DFT results

[rev-vdW-DF2] RuLa in Pm-3m: volume = 22 Å³ per atom
[r2SCAN+D3(BJ)] CdBa2H6 in Fm-3m: volume = 15 Å³ per atom
[HSE06+D3(BJ)] Ga2Se5 in C2/m: volume = 23 Å³ per atom
[LDA] V3Te2 in I4/mmm: volume = 18 Å³ per atom
[HSE06] Ga4In2NP4As in P1: volume = 21 Å³ per atom
[OFR2] W4SiC3 in Fmm2: volume = 12 Å³ per atom
[PET-OMat-S (machine-learned potential)] Al2Ag4TiSc in P4/mmm: volume = 17 Å³ per atom
[EAM (force field)] Ta5W in C2/m: volume = 18 Å³ per atom
[MACE-MPA-0 (machine-learned potential)] Pb2AsI in R3m: volume = 35 Å³ per atom
[optB88-vdW] zirconium monosulfide (ZrS) in P4/nmm, +1.6% biaxial strain in the (110) plane: volume = 19 Å³ per atom; vs lab value: unstrained ZrS (P4/nmm): volume = 19.88 Å³/atom (diffraction)
[LDA] I in P2/c, -2% biaxial strain in the (001) plane: volume = 38 Å³ per atom; vs lab value: unstrained I (Cmce): volume = 41.15 Å³/atom (100 K, diffraction)
[r2SCAN] SnCu2Te3 in Imm2, +0.8% biaxial strain in the (001) plane: volume = 29 Å³ per atom
[r2SCAN] GaVZr2N in Cmc2_1: volume = 15 Å³ per atom
[PBEsol] Y3PS2 in P-3m1: volume = 21 Å³ per atom
[r2SCAN] CdLi2SiSe3Te in Cm: volume = 25 Å³ per atom
[r2SCAN] Ta2V3Mn in R-3m: volume = 14 Å³ per atom
[PBEsol] Al2In3P4Sb in R3m, +4.5% biaxial strain in the (0001) plane: volume = 27 Å³ per atom
[PBEsol] AgNbHf in P4/nmm: volume = 18 Å³ per atom
[r2SCAN-L] AlBP2 in R3m, at 4.5 GPa: volume = 15 Å³ per atom
[PET-OMat-S (machine-learned potential)] Sn2Si5C in Cmm2: volume = 21 Å³ per atom
[HSE06+D3(BJ)] scandium thiophosphate (ScPS4) in P-1: volume = 21 Å³ per atom
[MACE-MPA-0+D3(BJ) (machine-learned potential)] AlIn2BAs4 in Amm2, +0.75% biaxial strain in the (001) plane: volume = 23 Å³ per atom
[optB88-vdW] AlAg2BS4 in I-4, -1.5% biaxial strain in the (001) plane: volume = 19 Å³ per atom
[GFN1-xTB (tight binding)] Ga3In2As4Sb in Cm: volume = 26 Å³ per atom